How well do first-principles methods describe K2TeClF5 (P21/c)?

Volume. Calculations give 19.66 Å³/atom with DFT-r2SCAN. Experiment gives 19.96 Å³/atom (diffraction).